trigonal CdHgS2 (#156) by PET-OMAD-S (machine-learned potential) → volume per atom 25.0 Å3/atom
SrPd2As2 (I4/mmm), at 8 GPa by PBE → volume per atom 18.9 Å3/atom
CaF2-type CoSi2, (001) plane strained biaxially by -1% by MACE-MPA-0 (machine-learned potential) → volume per atom 12.9 Å3/atom [experiment: unstrained CoSi2 (Fm-3m): volume = 12.87 Å³/atom (diffraction)]
tetragonal Hf3Si5C8 (#81) by PET-OMAD-S (machine-learned potential) → volume per atom 12.2 Å3/atom
NaAgAl2S4 (C2/m), at 1 GPa by PET-OMat-S (machine-learned potential) → volume per atom 17.8 Å3/atom
NiPt (R-3m), at 1.5 GPa by PBEsol → volume per atom 12.9 Å3/atom
α-NiS (#194), +0.75% [1-100] uniaxial strain by PBE → volume per atom 13.4 Å3/atom [experiment: unstrained NiS (P63/mmc): volume = 13.60 Å³/atom (diffraction)]
tetragonal NaAgSe (#129) by r2SCAN+rVV10 → volume per atom 21.2 Å3/atom
monoclinic GaAlN2 (#8) by PBEsol → volume per atom 10.9 Å3/atom
monoclinic Al4SbPAs2 (#6), (001) plane strained biaxially by -2% by GFN1-xTB (tight binding) → volume per atom 21.8 Å3/atom
rhombohedral Ga2AlB3N6 (#146), pressure: 3 GPa by rev-vdW-DF2 → volume per atom 10.5 Å3/atom
InGaN2 (P3m1), at 6 GPa by LDA → volume per atom 12.7 Å3/atom
orthorhombic Mg3ZnO4 (#65) by rigid-ion Morse (force field) → volume per atom 9.4 Å3/atom
Pb4SSeTe2 (R3m) by SevenNet-0 (machine-learned potential) → volume per atom 31.9 Å3/atom
trigonal In3GaAl2Sb6 (#156) by PET-OMAD-S (machine-learned potential) → volume per atom 31.7 Å3/atom
Mg3HgF8 (C2/m) by PBE → volume per atom 12.8 Å3/atom